At the PBEsol level, Y2NiZn (P2_1/m, no. 11) (+1.6% strain along the [001] axis, no transverse cell relaxation) shows a calculated band gap of 0.0 eV.
At the PET-OMat-S+D3(BJ) (machine-learned potential) level, Al2SeS (R3m, no. 160) shows a formation energy of -0.8 eV per atom.
According to PBEsol, AlGaS2Te (Pmm2) (remark: doubtful) has an electron effective mass of 0.46 electron masses.
At the TM level, Rh3Ni2Cu (P3m1, no. 156) shows a magnetic moment of 0.4 μB per atom.
According to r2SCAN, Rb2NaBi (P63/mmc) has a bulk modulus of 12 GPa.
At the PBEsol level, HfCuPb (Pnma) shows a volume of 19 Å³ per atom.
According to MACE-MPA-0 (machine-learned potential), MgHf4Co5 (P4/mmm, no. 123) has a lowest optical phonon at the zone centre (negative if imaginary) of 40.62 cm⁻¹.
At the LDA level, carbon monoxide (Pnma, no. 62) (under an applied pressure of 1 GPa) shows an electron effective mass of 1.29 electron masses.
According to PBEsol, ZrPd2Si3 (I4/mmm, no. 139) has a volume of 16 Å³ per atom.
At the SCAN level, Ta5Ni (Cmmm) shows a density of states within about 0.2 eV of the Fermi level of 0.909 states/eV per atom.
At the PBEsol level, Ti2PbN (R-3m, no. 166) (remark: without LO-TO splitting) shows a highest zone-center phonon of 601 cm⁻¹.
At the HSE06 level, zinc metavanadate (C2, no. 5) (uniaxially strained by -3% along [100]) shows a calculated band gap of 4.0 eV. In experiments on ZnV2O6 (C2), the optical gap is 2.09 eV (from a Tauc plot for an indirect gap, at an unstated temperature, by diffuse reflectance, on a powder).
According to AM05, Fe2TlTe3 (Cmcm, no. 63) (parallel spin configuration) has a density of states within about 0.4 eV of the Fermi level of 0.808 states/eV per atom, a spin polarisation near the Fermi level of -6.40 % and a largest spin moment on one atom of 1.733 μB.
At the PBEsol level, CaZnOTe (P63mc) shows a hole mass (harmonic mean over directions) of 0.295 m_e, a shear modulus (Hill average) of 26.53 GPa, a Young's modulus (Hill average) of 68.54 GPa, an elastic constant C11 of 107.9 GPa and an elastic constant C12 of 47.54 GPa.
At the PET-MAD-S 1.6 (machine-learned potential) level, PtAgF6 (R-3) (+2% uniaxial strain along [1-100]) shows an energy relative to the unstrained cell of -0.292 meV/atom and a uniaxial stress, positive in tension of 0.156 GPa.
At the r2SCAN level, MgMoS4 (P2/c) shows a volume of 20 Å³ per atom.
According to PBEsol, HfZrW4 (F-43m, no. 216) has a density of states within about 0.2 eV of the Fermi level of 0.431 states/eV per atom.
At the PBEsol level, Pd2AuCoSn4 (P-3m1, no. 164) shows a volume of 19 Å³ per atom.
According to HSE06, CaFeTeO6 (P312, no. 149) (120° spin spiral) (remark: doubtful) has an energy relative to the parallel start of 0.937 meV per Fe atom.
According to PBEsol+SOC, MnCoGa (I4mm, no. 107) has a density of states within about 0.2 eV of the Fermi level of 0.986 states/eV per atom, a largest spin moment on one atom of 2.929 μB and a largest orbital moment on one atom, in size of 0.055 μB.
At the HISS level, β-MnO2 (P42/mnm) (-0.75% biaxial strain in the (001) plane) shows a magnetic moment of 0.0 μB per atom.
At the PBEsol level, beta-CuCNS (P6_3mc, no. 186) shows a volume of 17 Å³ per atom. Measurements on CuCNS (Pbca) find a volume of 16.53 Å³/atom (diffraction).
At the LDA level, V2Ir (I4/mmm, no. 139) shows an elastic Debye temperature of 397.1 K.
At the MACE-MPA-0 (machine-learned potential) level, Eu3SnZnTe5 (R3m, no. 160) (ε_biax = +3% in the (0001) plane, all other strains zero) shows an energy relative to the unstrained cell of 14.29 meV/atom and a mean in-plane stress, positive in tension of 2.234 GPa.
At the r2SCAN level, V11Co (Immm) (-2.4% uniaxial strain along [001]) shows a density of states within about 0.4 eV of the Fermi level of 1.199 states/eV per atom, an energy relative to the unstrained cell of 2.299 meV/atom and a uniaxial stress, positive in tension of -2.780 GPa.
At the SevenNet-l3i5 (machine-learned potential) level, VSiP (P4/nmm, no. 129) (remark: without LO-TO splitting) shows a highest zone-center phonon of 505 cm⁻¹.
At the PBEsol level, MgCd2Ni2O5 (Cm, no. 8) shows a mean distance from the Ni site to its 4 nearest neighbours of 1.906 Å.
According to MACE-MPA-0 (machine-learned potential), manganese(II) sulfide (P6_3/mmc, no. 194) has a volume of 17 Å³ per atom. In experiments on MnS (F-43m), the volume is 21.95 Å³/atom (diffraction).
At the PET-OMat-S (machine-learned potential) level, PdGa (Pnma) shows a volume of 16 Å³ per atom. When PdGa (P213) is measured, the volume is 14.68 Å³/atom (295 K, diffraction).
According to HSE06, Ni4Au2CuAgPb8 (C2/m, no. 12) (under an applied pressure of 2 GPa) has a calculated band gap of 0.0 eV.
According to PBEsol, Mg2SnSiN4 (I-42m, no. 121) (under an applied pressure of 1.5 GPa) has an electron effective mass of 0.24 electron masses.
According to PET-OMAD-S+D3(BJ) (machine-learned potential), BiPTe3 (R3m) has a bulk modulus of 57 GPa.